crystal & symmetry & system & theory & remark & result & measured \\
\hline
hexagonal iridium trisilicide & P6$_{3}$mc & - & LAK & - & magnetic moment per atom 0.00 μB/atom & - \\
corundum-type V2O3 & R-3c & - & optB88-vdW & - & spin moment per V atom 1.14 Bohr magnetons & ordered moment 1.2 μB (for V) \\
trigonal cesium hexafluorohafnate & P-3m1 & - & revPBE & the highest polar mode's & zone-center TO phonon frequency 432 cm⁻¹ & - \\
rutile chromium dioxide & - & - & rev-vdW-DF2 & - & formation energy from the elements -2.07 eV atom⁻¹ & formation enthalpy -598 kJ/mol, or -2.07 eV/atom (298 K) \\
alpha-dysprosium(III) sulfide & - & - & revPBE+D3 & - & average volume per atom 20.6 Å³ per atom & volume 21.38 Å³/atom (diffraction) \\
inverse spinel NiFe2O4 & Imma & - & r2SCAN+U & - & average volume per atom 10.4 Å³ per atom & - \\
skutterudite rhodium triantimonide & - & - & revPBE & - & orientation-averaged shear modulus G 50.4 GPa; aggregate Young's modulus 126 GPa; polycrystalline Poisson's ratio ν 0.250; elastic modulus C$_{11}$ 164 GPa; elastic modulus C$_{12}$ 43.4 GPa; elastic modulus C$_{13}$ 43.4 GPa & - \\
LuNiSi3 & Cmmm & - & revPBE+D3 & - & average volume per atom 15.1 Å³ per atom & - \\
CsCl-type PdIn & - & - & vdW-DF3-opt2 & - & unit-cell edge length a 3.273 angstrom & a = 3.246 Å (CsCl type) \\
rock salt tantalum carbide & Fm-3m & - & optB86b-vdW & - & orientation-averaged shear modulus G 224 GPa; aggregate Young's modulus 550 GPa; polycrystalline Poisson's ratio ν 0.227; elastic modulus C$_{11}$ 756 GPa; elastic modulus C$_{12}$ 125 GPa; elastic modulus C$_{13}$ 125 GPa & shear modulus 221 GPa, Young's modulus 487 GPa (nanoindentation), Poisson's ratio 0.25, C11 595 GPa (B1, single crystal, ultrasonics), C12 150 GPa (B1, single crystal, neutron data) \\
rock salt vanadium monoxide & - & - & BEEF-vdW & - & computed energy band gap 0.82 eV & - \\
NASICON-type RbTi$_{2}$(PO$_{4}$)$_{3}$ & - & - & HSE06 & - & orientation-averaged shear modulus G 64.6 GPa; aggregate Young's modulus 167 GPa; polycrystalline Poisson's ratio ν 0.290; elastic modulus C$_{11}$ 187 GPa; elastic modulus C$_{12}$ 77.1 GPa; elastic modulus C$_{13}$ 111 GPa & - \\
rock salt niobium monocarbide & - & - & r2SCAN & - & formation energy from the elements -0.64 eV atom⁻¹ & formation enthalpy -138.9 kJ/mol (298 K) \\
monoclinic iodine monochloride & P2$_{1}$/c & - & vdW-DF3-opt2 & - & unit-cell edge length a 11.639 angstrom; lattice parameter b 4.263 angstrom; c 11.802 angstrom; beta 117.37 ° & - \\
Heusler Ni$_{2}$NbGa & - & - & optB86b-vdW & - & unit-cell edge length a 5.950 angstrom & a = 5.958 Å (Cu2MnAl type) \\
alpha-ThSi2-type lanthanum disilicide & I4$_{1}$/amd & - & r2SCAN+D3 & - & unit-cell edge length a 4.346 angstrom; c 13.633 angstrom & a = 4.28 Å (ThSi2 type) \\
Fe2VSn & Fm-3m & - & vdW-DF3-opt2 & - & unit-cell edge length a 5.962 angstrom & a = 5.959 Å (diffraction) \\
α-niobium dioxide & I4$_{1}$/a & at the r2SCAN+D4 geometry & r2SCAN & of the electrons alone, at long wavelengths & refr. index 3.13; birefringence magnitude 0.0423 & - \\
tetragonal BaCuTeF & P4/nmm & - & revPBE & - & average volume per atom 24.3 Å³ per atom & - \\
cubic barium fluoride & Fm-3m & - & AM05 & - & zone-center TO phonon frequency 168 cm⁻¹ & zone-centre TO phonon 193 cm⁻¹ (fluorite, 100 K) \\
scheelite strontium tungstate & - & at the r²SCAN equilibrium geometry & an optimally tuned hybrid with spin-orbit coupling & - & computed minimum vertical gap between the valence and conduction bands 7.07 eV & - \\
tetragonal bismuth oxide bromide & - & - & PBE & it relaxed far from the starting structure; the highest of several in any direction & zone-centre longitudinal optic mode frequency 493 cm⁻¹ & - \\
rock-salt TiC & Fm-3m & - & PET-OMAD, Reuss's bound at 300 K, on a structure that the potential relaxed and DFT didn't & - & B$_{0}$ 246 GPa & bulk modulus 240.1 GPa \\
orthorhombic mercuric sulfate & Pmn2$_{1}$ & - & revTPSS & - & unit-cell edge length a 6.650 angstrom; lattice parameter b 4.831 angstrom; c 4.883 angstrom & a = 6.581, b = 4.785, c = 4.821 Å (diffraction, on the paper's own axes) \\